Calculated properties

Compound & Symmetry & System & Functional & Computed band gap [eV] & observed \\
\hline
GaAl$_{2}$P$_{2}$As & P3m1, No. 156 & - & ωB97X & 6.61 & - \\
RbSrCaO6I & R3 & - & rev-vdW-DF2 & 1.49 & - \\
Ba3CaTe4 & Cmmm & -1% biaxial strain in the (001) plane & r²SCAN0 & 3.10 & - \\
CdSnAs$_{2}$ & P$\bar{4}$m2, No. 115 & (001) plane strained biaxially by -1.2% & Hartree-Fock & 5.37 & unstrained CdSnAs2 (I-42d): band gap 0.26 eV \\
HfZrZnGa & F222, No. 22 & - & DFT-HSE06 & 0.00 & - \\
Y$_{6}$C$_{3}$Se$_{2}$S & C2/m, No. 12 & - & DFT-HSE06 & 0.42 & - \\
SnSiGe$_{2}$ & Pmm2, No. 25 & - & DFT-HSE06 & 0.17 & - \\
BeC2 & P42/mnm & - & DFT-HSE06 & 2.67 & - \\
GaAl$_{2}$As$_{3}$ & I$\bar{4}$m2, No. 119 & (110) plane strained biaxially by +2.4%, remaining dimensions unchanged & GLLB-SC & 1.79 & - \\
rhombohedral perovskite KNbO$_{3}$ & - & - & TASK & 3.16 & - \\
Ba$_{2}$Mg$_{2}$As$_{2}$O & P6$_{3}$/mmc, No. 194 & - & N12-SX & 1.66 & - \\
HfZr$_{3}$C$_{4}$ & I4/mmm, No. 139 & - & HSEsol & 0.00 & - \\